Simulation summary

Mg2Ag2AsP (space group P4mm) (3 + 3 superlattice) was studied in r²SCAN+D3(BJ), where its computed band gap equals 0.00 eV.
L10 FeNi was studied in PBEsol+DMFT, where its largest lasting moment of a d shell in the paramagnet equals 2.080 μB and its largest instantaneous moment of a d shell equals 2.501 μB.
Within HSE06 hybrid DFT, GaAl2WTi2 (space group C2/m, No. 12) is found to have a volume of 16.0 Å³ per atom.
KCsCAs2 (space group Cm, No. 8) (3/3 SL) was studied in HSE06 hybrid DFT, where its density equals 2.973 g/cm³, its mean distance to the nearest neighbour equals 2.335 Å, its lattice constant a equals 7.480 Å, its lattice constant b equals 7.316 Å, its lattice constant c equals 20.48 Å and its β of the conventional cell equals 93.38 °.
In the lab, Mo3Si (Pm-3n) shows a formation enthalpy of -125 kJ/mol (give or take 0.016, at 298 K, by combustion calorimetry). A15 Mo3Si was studied in r2SCAN meta-GGA, where its formation energy equals -0.32 eV per atom.
A sheet of Po2Bi2S (two layers, parallel, Po over S) was studied in HSE12, where its ionization energy equals 5.16 eV.
Within PBEsol+SOC, UCaSi4 (space group I-4m2, No. 119) (1/1 SL) is found to have a computed band gap of 0.00 eV.
Rh2BiSbS2 (space group P21) (4 + 4 superlattice) was studied in vdW-DF2 (remark: doubtful: it includes the strain energy of another functional's geometry), where its formation energy equals -0.32 eV per atom.
Within HSE06 hybrid DFT, Sn2Cr3V3 (space group R-3, No. 148) (2/2 SL) is found to have a formation energy of 0.43 eV per atom.
Within r²SCAN+rVV10, Ga2CoIr2FeMn2 (space group P-4m2, No. 115) (remark: doubtful: the cell's symmetry or starting geometry may have kept it from a lower structure) is found to have a density of states within about 0.4 eV of the Fermi level of 0.567 states/eV per atom and a spin polarisation near the Fermi level of -6.55 %.
PtNiPd2Si2 (space group Pmm2, No. 25) (3/3 SL) was studied in N12, where its volume equals 13.6 Å³ per atom.
CoTa2 (space group I4/mcm, No. 140) was studied in r²SCAN+rVV10, where its density of states within about 0.4 eV of the Fermi level equals 0.871 states/eV per atom.